First-principles data

With GFN1-xTB (tight binding), we obtain for hcp Cu (P63/mmc) (+3% biaxial strain in the (11-20) plane) a strain energy of 7.618 meV/atom and an avg. in-plane stress (+ = tension) of 2.970 GPa.
Calculations on TeMoO6 (P4/mbm, tetragonal) (P = 15 GPa) with CHGNet 0.3.0 (machine-learned potential) yield a volume per atom of 12.3 Å³/atom.
With PBE, we obtain for Ru2RhPt (P3m1, trigonal) (under uniaxial strain of -2.4% in the [1-100] direction) (remark: doubtful: the k-mesh, or the interpolation on it, may be too coarse) a N(E) within ~0.2 eV of E_F of 1.200 states/eV per atom.
Calculations on Ga4PBi2Sb (I-42m) (at 0.5 GPa) with PBE+D3 yield a volume per atom of 28.1 Å³/atom.
With PBE+D3(BJ), we obtain for PdS2 (Pbca, orthorhombic) ((001) plane strained biaxially by -0.8%) a strain energy of 1.260 meV/atom and an avg. in-plane stress (+ = tension) of -1.452 GPa.
With r2SCAN, we obtain for ZnGeAs2 (R3m) a N(E) within ~0.2 eV of E_F of 0.122 states/eV per atom.
With LDA, we obtain for AgInPBr (P2/m, monoclinic) (remark: doubtful: it includes the strain energy of another functional's geometry) an E_form of -0.26 eV per atom.
With PBE, we obtain for CdSnO3 (R32, rhombohedral) ((11-20) plane strained biaxially by +1.5%) an effective mass of electrons of 0.14 m_0.
Calculations on SnZrSe4 (P-3m1, trigonal) with PBE+D3(BJ) yield a theoretical density of 5.817 g/cc, an average nearest-neighbor distance of 2.706 Å, an a of 3.788 Å, a unit-cell edge length c of 24.16 Å and an average of the 6 shortest interatomic distances from the Zr site of 2.696 Å.
Calculations on chalcopyrite BeSnAs2 (under uniaxial strain of +1% in the [110] direction) with r2SCAN yield a strain energy of 0.828 meV/atom and an applied uniaxial stress (σ > 0 for tension) of 1.188 GPa.
With PBE, we obtain for c-BN (under uniaxial strain of -2.4% in the [110] direction) a lowest optical-branch frequency at the BZ center (negative for an imaginary mode) of 1021 cm⁻¹ and a direction-averaged optical dielectric constant of 4.601. When unstrained BN (F-43m) is measured, the electronic permittivity is 4.5.
Calculations on L12 FeNi3 (Pm-3m, cubic) with r2SCAN yield a D(E_F) of 0.625 states/eV per atom, a spin polarisation near the Fermi level of -58.55 % and a largest on-site spin moment of 3.187 μ_B. In experiments on it, the ordered moment is 2.99 μB (Cu3Au type, for Fe, ordered state).
Calculations on GaAl2N3 (P-3m1, trigonal) with PBEsol yield an a of 2.903 Å, a unit-cell edge length c of 7.116 Å, a theoretical density of 5.296 g/cc, an average nearest-neighbor distance of 2.042 Å, a d_min(Ga–first shell) of 2.090 Å and a largest Ga–ligand distance in the first coordination shell of 2.090 Å.
With PBE+D3, we obtain for InGa3Se3S (P3m1, trigonal) (P = 1 GPa) a theoretical lowest direct band-gap energy E_dir of 0.682 eV.
With PBE, we obtain for Nb3V3SnGe (Pmm2, orthorhombic) (under uniaxial strain of -1.6% in the [010] direction) a N(E) within ~0.2 eV of E_F of 1.332 states/eV per atom, a strain energy of 2.144 meV/atom and an applied uniaxial stress (σ > 0 for tension) of -2.760 GPa.
Calculations on Ga2AlN3 (P3m1, trigonal) ((11-20) plane strained biaxially by +2%) with PBEsol yield an effective mass of electrons of 0.20 m_0.